Simulation summary

Formula & Symmetry & Case & Method & Result & experimental value \\
\hline
tetragonal MoWO$_6$ & P4/nmm, tetragonal & under 2.5 GPa & r2SCAN & length of lattice vector a 5.278 Å; c-axis lattice parameter 7.941 Å; volumetric mass density 5.641 g/cm³; average nearest-neighbor distance 1.808 Å; minimum first-shell distance around Mo 1.720 Å; longest Mo bond length in the first coordination shell 1.885 Å & - \\
orthorhombic ZnCa$_3$F$_8$ & Cmmm, orthorhombic & under biaxial strain of -2.4% in the (100) plane & PBEsol & length of lattice vector a 7.204 Å; b-axis lattice constant 6.986 Å; c-axis lattice parameter 6.716 Å; volumetric mass density 3.317 g/cm³; average nearest-neighbor distance 2.105 Å; minimum first-shell distance around Ca 2.186 Å & - \\
rhombohedral GaIn$_3$Sb$_4$ & R3m, rhombohedral & - & r2SCAN & length of lattice vector a 4.564 Å; c-axis lattice parameter 44.79 Å; volumetric mass density 5.557 g/cm³; average nearest-neighbor distance 2.769 Å & - \\
SnGe6Pb & Pm & - & PBE & length of lattice vector a 7.404 Å; b-axis lattice constant 4.267 Å; c-axis lattice parameter 7.451 Å; volumetric mass density 5.699 g/cm³; average nearest-neighbor distance 2.559 Å; lattice angle β of the conventional cell 109.5 degrees & - \\
orthorhombic CuAg$_2$Co & Ama2, orthorhombic & +1% axial strain in the [010] direction & PBEsol & length of lattice vector a 4.308 Å; b-axis lattice constant 9.645 Å; c-axis lattice parameter 5.383 Å; volumetric mass density 10.04 g/cm³; average nearest-neighbor distance 2.557 Å; minimum first-shell distance around Cu 2.492 Å & - \\
tetragonal HgCdBr$_2$I$_2$ & P$\bar{4}$m2, tetragonal & +0.5% axial strain in the [110] direction & PBE+D3(BJ) & length of lattice vector a 4.319 Å; c-axis lattice parameter 11.81 Å; volumetric mass density 5.478 g/cm³; average nearest-neighbor distance 2.742 Å; minimum first-shell distance around Cd 2.804 Å; longest Cd bond length in the first coordination shell 2.804 Å & - \\
monoclinic ZrHfSe$_4$ & P2$_1$/m, monoclinic & -1% axial strain in the [100] direction & r2SCAN & length of lattice vector a 7.273 Å; b-axis lattice constant 3.964 Å; c-axis lattice parameter 10.02 Å; volumetric mass density 6.968 g/cm³; average nearest-neighbor distance 2.689 Å; minimum first-shell distance around Se 2.655 Å & - \\
TiPdSi2 & P21/m & at 9 GPa & PBEsol & length of lattice vector a 4.808 Å; b-axis lattice constant 3.501 Å; c-axis lattice parameter 6.616 Å; volumetric mass density 6.284 g/cm³; average nearest-neighbor distance 2.385 Å; minimum first-shell distance around Ti 2.506 Å & - \\
tetragonal Fe$_2$SeTe & P4mm, tetragonal & under biaxial strain of -1.2% in the (001) plane & rev-vdW-DF2 & length of lattice vector a 3.521 Å; c-axis lattice parameter 6.166 Å; volumetric mass density 6.912 g/cm³; average nearest-neighbor distance 2.429 Å; minimum first-shell distance around Fe 2.385 Å; longest Fe bond length in the first coordination shell 2.562 Å & - \\
orthorhombic GeSiO$_4$ & Fmmm, orthorhombic & under 12 GPa & PBE & length of lattice vector a 5.445 Å; b-axis lattice constant 12.43 Å; c-axis lattice parameter 12.93 Å; volumetric mass density 2.500 g/cm³; average nearest-neighbor distance 1.626 Å; minimum first-shell distance around O 1.591 Å & - \\
tetragonal lead titanate & P4mm, tetragonal & - & PBEsol & length of lattice vector a 3.876 Å; c-axis lattice parameter 4.188 Å; volumetric mass density 8.000 g/cm³; average nearest-neighbor distance 1.999 Å & a = 3.904, c = 4.157 Å (295 K, experimental ambient value quoted from Joseph et al.), density = 7.999 g/cm³ (tetragonal, single crystal) \\
orthorhombic Ru$_2$CaSrO$_6$ & Imm2, orthorhombic & -1% axial strain in the [100] direction & PBEsol & length of lattice vector a 5.405 Å; b-axis lattice constant 7.707 Å; c-axis lattice parameter 5.558 Å; volumetric mass density 6.108 g/cm³; average nearest-neighbor distance 2.051 Å; minimum first-shell distance around O 1.969 Å & - \\